First-principles data

| Formula | Symmetry | System | Functional | Remark | Top optical phonon [cm-1] | experiment |
|---|---|---|---|---|---|---|
| CdZn2O3 | I-4m2 | +0.75% biaxial strain in the (001) plane | PBEsol | without LO-TO splitting | 504 | - |
| orthorhombic NiAsSe | Immm | - | PET-OMat-S (machine-learned potential) | doubtful: it relaxed to a cell whose proportions differ from the given one's by over 8%; without LO-TO splitting | 312 | - |
| monoclinic In₆S₂Se₃Te₄ | Cm | - | PET-OMat-S+D3(BJ) (machine-learned potential) | without LO-TO splitting | 330 | - |
| B1 calcium telluride | - | under an applied pressure of 0.5 GPa | PBE | without LO-TO splitting | 155 | - |
| SnHfO4 | Cmmm | - | PBEsol | without LO-TO splitting | 762 | - |
| tetragonal Pd₂BaSb₂ | P4/mmm | biaxially strained by +2% in the (001) plane, cell otherwise fixed | r2SCAN | without LO-TO splitting | 170 | - |
| TaMnZnAl9 | P-6m2 | - | SevenNet-0 (machine-learned potential) | without LO-TO splitting | 358 | - |
| cubic TiRu | Pm-3m | in the unit cell of RuAl | PBEsol | without LO-TO splitting | 268 | - |
| hexagonal Al₉Co₂K | P6/mmm | - | MACE-MPA-0 (machine-learned potential) | without LO-TO splitting | 399 | - |
| orthorhombic Sn₈AuSb | C222 | - | SevenNet-l3i5 (machine-learned potential) | without LO-TO splitting | 123 | - |
| Al2CS | R3m | -3% biaxial strain in the (0001) plane | PBE | without LO-TO splitting | 728 | - |
| cubic SiPb | Fm-3m | - | PBEsol | without LO-TO splitting | 193 | - |
| wurtzite gallium nitride | P6₃mc | biaxially strained by +2% in the (0001) plane, cell otherwise fixed | PET-MAD-S 1.6 (machine-learned potential) | without LO-TO splitting | 655 | unstrained GaN (P63mc): highest zone-centre phonon 692 cm⁻¹ (300 K, inelastic x-ray scattering) |
| orthorhombic AlGaPSb | Pmm2 | in the unit cell of GaAlAsSb | SevenNet-0 (machine-learned potential) | without LO-TO splitting | 318 | - |
| hexagonal BaSi₂ (barium disilicide) | P6/mmm | under an applied pressure of 1 GPa | PBE | without LO-TO splitting | 419 | BaSi2 (orthorhombic, Pnma): highest zone-centre phonon 486 cm⁻¹ (film, Raman microscopy) |
| rock-salt KCl | Fm-3m | at 2 GPa | MACE-MPA-0 (machine-learned potential) | without LO-TO splitting | 156 | KCl (Fm-3m) at ambient pressure: highest zone-centre phonon 145.4 cm⁻¹ |
| stannite-type GaZn₂CuS₄ | - | -0.75% [001] uniaxial strain | PBEsol | without LO-TO splitting | 351 | - |
| triclinic WAl₅ScO₁₂ | P1 | - | SevenNet-l3i5 (machine-learned potential) | without LO-TO splitting | 850 | - |
| tetragonal CuBa₂HgO₄ | P4/mmm | -3% biaxial strain parallel to (001) | MACE-MPA-0 (machine-learned potential) | without LO-TO splitting | 588 | - |
| rhombohedral Ru₄GeSi₃ | R3 | - | PET-MAD-S 1.6+D3(BJ) (machine-learned potential) | without LO-TO splitting | 408 | - |
| CoV2 | Fm-3m | - | PBE | without LO-TO splitting | 243 | - |
| rhombohedral NbBiNa₂O₆ | R3 | in the unit cell of Na₂TaNbO₆ | PBEsol | without LO-TO splitting | 826 | - |
| cubic TiYO₃ | Pm-3m | - | PBE | without LO-TO splitting | 670 | TiYO3 (Pnma): highest zone-centre phonon 650 cm⁻¹ (single crystal, 80 K, polarized Raman scattering) |
| wurtzite SiGe | - | +1.2% biaxial strain parallel to (0001) | LDA | without LO-TO splitting | 409 | Si0.5Ge0.5 (diamond-type random alloy, Fd-3m): highest zone-centre phonon 490 cm⁻¹ (film, 300 K, Raman scattering) |
| ScGaAl2N4 | P-42m | - | PET-OMAD-S (machine-learned potential) | without LO-TO splitting | 694 | - |
| tetragonal AgHf₂ | I4/mmm | biaxially strained by +3% in the (001) plane, cell otherwise fixed | AM05 | without LO-TO splitting | 153 | - |
| B2 RuSc | Pm-3m | - | PET-OMAD-S (machine-learned potential) | without LO-TO splitting | 215 | - |
| hexagonal MoTiN₂ | P-6m2 | under an applied pressure of 4 GPa | PET-OMAD-S (machine-learned potential) | without LO-TO splitting | 663 | - |
| LaBeSbO | P4/nmm | - | PBE | without LO-TO splitting | 462 | - |
| cubic boron phosphide | - | -1% [111] uniaxial strain | PBEsol | without LO-TO splitting | 826 | unstrained BP (zinc blende, F-43m): highest zone-centre phonon 794 cm⁻¹ (300 K, Raman scattering) |
| Ge2SSe | Pmn21 | at 3 GPa | rVV10 | without LO-TO splitting | 283 | - |
| monoclinic TiTa₂CN₂ | Cm | - | SevenNet-l3i5 (machine-learned potential) | without LO-TO splitting | 724 | - |